Computed values

With r2SCAN+rVV10, we obtain for tin monoselenide (SnSe) (space group #194) a volume of 27 Å³ per atom. Measurements on SnSe (Fm-3m) find a volume of 27.27 Å³/atom (diffraction).

With r2SCAN meta-GGA, we obtain for Al₃Co₂CuZr₃ (space group #189) a volume of 16 Å³ per atom.

Calculations on Ba₂O₆YZr (space group #225) with r2SCAN meta-GGA yield a volume of 16 Å³ per atom.

Calculations on Ni₂PdTe₄ (space group #227) with r2SCAN meta-GGA yield a volume of 23 Å³ per atom.

With r2SCAN+rVV10, we obtain for Sn3SeS2 (space group C2/c) a volume of 25 Å³ per atom.

With r2SCAN meta-GGA, we obtain for HfSi₂Zr₂ (space group #127) a volume of 18 Å³ per atom.

With r2SCAN meta-GGA, we obtain for AsSiZr (space group #62) a volume of 18 Å³ per atom.

Calculations on cubic double perovskite strontium nickel tungstate with r2SCAN+U yield a volume of 12 Å³ per atom. As measured, Sr2NiWO6 (I4/m) has a volume of 12.22 Å³/atom (diffraction).

With r2SCAN+U, we obtain for Cl₄F₂NpRb₂ (space group #12) a volume of 27 Å³ per atom.

With r2SCAN+U, we obtain for Na3Ag3CuCl8 (space group C2/m) a volume of 23 Å³ per atom.

Calculations on F₆PoTc (space group #12) with r2SCAN+rVV10 yield a volume of 16 Å³ per atom.

Calculations on Nb₆RuZn (space group #139) with r2SCAN meta-GGA yield a volume of 17 Å³ per atom.

With r2SCAN meta-GGA, we obtain for Hf₃NRu (space group #63) a volume of 16 Å³ per atom.

With r2SCAN+rVV10, we obtain for MgP₂RaSr (space group #36) a volume of 29 Å³ per atom.

With r2SCAN meta-GGA, we obtain for Er5Ni2Te2 (space group Cmcm) a volume of 24 Å³ per atom.

With r2SCAN+U, we obtain for BiNp₂O₉Tl₃ (space group #164) a volume of 16 Å³ per atom.